Computed values

1. MnP-type NiSi: PBEsol effective isotropic shear modulus μ 87.4 GPa, isotropic Young's modulus 226 GPa, aggregate Poisson's ratio 0.296, elastic stiffness coefficient c11 293 GPa, elastic stiffness coefficient c12 182 GPa, elastic stiffness coefficient c13 102 GPa [experiment: NiSi (Pnma): Young's modulus = 132 GPa (average in polycrystalline thin film)]
2. C15 CaAl₂: r2SCANh effective isotropic shear modulus μ 45.8 GPa, isotropic Young's modulus 110 GPa, aggregate Poisson's ratio 0.199, elastic stiffness coefficient c11 124 GPa, elastic stiffness coefficient c12 29.0 GPa, elastic stiffness coefficient c13 29.0 GPa [experiment: Young's modulus = 85.5 GPa (nanoindentation), C11 = 97 GPa]
3. wurtzite-derived BeSiN₂: HSEsol effective isotropic shear modulus μ 188 GPa, isotropic Young's modulus 450 GPa, aggregate Poisson's ratio 0.194, elastic stiffness coefficient c11 537 GPa, elastic stiffness coefficient c12 134 GPa, elastic stiffness coefficient c13 88.5 GPa
4. cubic perovskite KNiF₃: HSE06+D3 effective isotropic shear modulus μ 46.7 GPa, isotropic Young's modulus 119 GPa, aggregate Poisson's ratio 0.274, elastic stiffness coefficient c11 168 GPa, elastic stiffness coefficient c12 47.1 GPa, elastic stiffness coefficient c13 47.1 GPa [experiment: shear modulus = 45.6 GPa (cubic perovskite, 298 K, Hill average of measured single-crystal elastic constants, ultrasonic pulse), Poisson's ratio = 0.273 (perovskite, 298 K, Hill average of measured single-crystal constants, ultrasonic pulse)]
5. chalcopyrite CuGaS2 (I-42d): r2SCAN+D3 effective isotropic shear modulus μ 39.6 GPa, isotropic Young's modulus 103 GPa, aggregate Poisson's ratio 0.308, elastic stiffness coefficient c11 121 GPa, elastic stiffness coefficient c12 72.4 GPa, elastic stiffness coefficient c13 74.0 GPa
6. rhombohedral Bi2Se3 (R-3m): PBE effective isotropic shear modulus μ 7.58 GPa, isotropic Young's modulus 18.6 GPa, aggregate Poisson's ratio 0.224, elastic stiffness coefficient c11 62.8 GPa, elastic stiffness coefficient c12 16.3 GPa, elastic stiffness coefficient c13 2.4 GPa [experiment: Bi2Se3 (R-3m): Young's modulus = 110.2 GPa (Se-deficient, Bi-rich, c-axis-oriented film on InP(111), nanoindentation)]
7. spinel CdCr₂Se₄: r2SCAN+D3 (remark: D3 may have made this false) effective isotropic shear modulus μ 27.5 GPa, isotropic Young's modulus 73.8 GPa, aggregate Poisson's ratio 0.340, elastic stiffness coefficient c11 99.7 GPa, elastic stiffness coefficient c12 65.2 GPa, elastic stiffness coefficient c13 65.2 GPa
8. ZnWO₄ (P2/c): MS2 effective isotropic shear modulus μ 53.3 GPa, isotropic Young's modulus 144 GPa, aggregate Poisson's ratio 0.348, elastic stiffness coefficient c11 237 GPa, elastic stiffness coefficient c12 112 GPa, elastic stiffness coefficient c13 125 GPa